Computed values

KB2C4N (#2)
functional: r2SCAN+rVV10
calculated least direct gap: 0.53 eV

ScInHfSe4 (#11)
functional: r2SCAN+rVV10
calculated least direct gap: 0.80 eV

Ca2Bi10O17 (P1)
functional: hybrid DFT (HSE06)
calculated least direct gap: 3.51 eV
calculated band gap with spin-orbit coupling: 3.26 eV

Y5TaWO12 (C2)
functional: DFT (r2SCAN)
calculated least direct gap: 1.54 eV

SrBi2O4 (#135)
functional: hybrid DFT (HSE06)
calculated least direct gap: 3.67 eV

Sc4Hf3O12 (#146)
functional: hybrid DFT (HSE06)
calculated least direct gap: 6.10 eV
density: 6.89 g/cm³
energy above competing phases: 16 meV/atom

ScVO4 (#2)
functional: hybrid DFT (HSE06)
calculated least direct gap: 4.83 eV
observed: ScVO4 (I41/amd): optical gap 3.49 eV (77 K, lowest band of the luminescence excitation spectrum)

CuGaHfS4 (P4122)
functional: hybrid DFT (HSE06)
calculated least direct gap: 1.39 eV
calculated band gap with spin-orbit coupling: 1.37 eV

CaMgTe2 (#166)
functional: r2SCAN+rVV10
calculated least direct gap: 3.11 eV

Na2Si4O9 (#2)
functional: hybrid DFT (HSE06)
calculated least direct gap: 6.53 eV

CuVO4 (#74)
functional: r2SCAN+U+rVV10
calculated least direct gap: 1.00 eV

Na4Nb2SbAsO12 (#5)
functional: DFT (r2SCAN)
calculated least direct gap: 3.52 eV